Co₃Te₄ (space group Fd3̄m, cubic) by LDA (VWN) -> magnetic moment per atom 0.00 μB/atom
Y2ScInN4 (space group P2/m), -0.5% biaxial strain in the (010) plane by MACE-MPA-0+D3(BJ) (machine-learned potential) -> strain energy Es 0.785 meV atom⁻¹, mean in-plane stress σ∥ (positive = tensile) -1.933 GPa
KLaZr2O6 (space group Amm2) by DFT-PBEsol (remark: without LO-TO splitting) -> highest-frequency Γ mode without LO–TO splitting 746 cm^-1
B₅P₃As₂ (space group R3m, rhombohedral), +3% uniaxial strain along [0001] by DFT-PBEsol -> strain energy Es 12.37 meV atom⁻¹, σ (uniaxial, tension positive) 10.56 GPa
NaAsNCl (space group R3m) by PET-MAD-S 1.6 (machine-learned potential) -> V/N 16.1 Å3/atom
GeSi2N4 (space group P21/m) by HSE06@PBE -> calculated band gap Eg 4.97 eV
CoNiAl (space group P3m1, trigonal), -2.25% biaxial strain in the (10-10) plane, other dimensions held by DFT-PBEsol -> mean NN distance 2.399 Å, shortest Co nearest-neighbour distance 2.394 Å, longest Co–neighbour distance in the first coordination sphere 2.585 Å
Ga5As2Sb3 (space group R3m), +1.5% uniaxial strain along [0001] by DFT-PBE -> average Poisson strain -0.263 %
VFe₂Co (space group P4/mmm, tetragonal), -1.5% uniaxial strain along [100] by DFT-PBEsol (remark: doubtful) -> magnetic moment per atom 1.08 μB/atom
GdNi₉Pb₂ (space group P4/mbm, tetragonal) by PBE+U -> highest spin magnetic moment among all atomic sites 6.900 μ_B
Cs₂LiInCl₆ (space group Fm3̄m, cubic) by DFT-PBEsol -> electron effective mass m* 0.48 m0
Zn2SeTe (space group P3m1), -2% biaxial strain in the (10-10) plane by DFT-PBE -> electron effective mass m* 0.09 m0
B2 TaMo by DFT-PBEsol -> V/N 16.3 Å3/atom
AuBi₃ (space group P4/mmm, tetragonal) by optB88-vdW -> density of states within about 0.2 eV of the Fermi energy 0.474 states/eV per atom
Pt₂In₃ (space group P3̄m1, trigonal) by CHGNet 0.3.0 (machine-learned potential) (remark: without LO-TO splitting) -> highest-frequency Γ mode without LO–TO splitting 104 cm^-1
CdZnSSe (space group P3m1), -0.75% biaxial strain in the (0001) plane by PET-OMat-S (machine-learned potential) -> lowest optical-branch frequency at the BZ center (negative for an imaginary mode) 47.56 cm^-1
CsSrBr₃ (cesium strontium bromide) (space group Cm, monoclinic) by DFT-PBEsol -> V/N 41.4 Å3/atom
Ti₂SiGe (space group Pmmm, orthorhombic), at 15 GPa by optB88-vdW -> density of states within about 0.2 eV of the Fermi energy 0.534 states/eV per atom
MgZn₃O₄ (space group P4̄m2, tetragonal), +3% uniaxial strain along [110] by r²SCAN+rVV10 -> V/N 11.7 Å3/atom
InGa₂AlO₆ (space group Cm, monoclinic) by MACE-MPA-0 (machine-learned potential) -> V/N 11.6 Å3/atom
Ga3B3As2Sb4 (space group Cm) by HSEsol (remark: doubtful: the step to a band edge, which was taken from another method's bands, may not hold here) -> calculated band gap Eg 0.00 eV
MnAuP (space group P-62m) by SCAN -> density of states within about 0.2 eV of the Fermi energy 0.582 states/eV per atom, spin polarization near the Fermi level -21.77 %, highest spin magnetic moment among all atomic sites 4.000 μ_B
C36 Laves phase TiCo₂, -2% uniaxial strain along [0001] by DFT-PBEsol -> V/N 11.6 Å3/atom [expt.: unstrained TiCo2 (Fd-3m): volume 12.55 Å³/atom (diffraction)]
PtNiAl2 (space group P4/mmm), +1.12% shear strain between [010] and [001] by DFT-PBE -> density of states within about 0.2 eV of the Fermi energy 0.383 states/eV per atom, average band velocity magnitude at EF 7.550 10⁵ m/s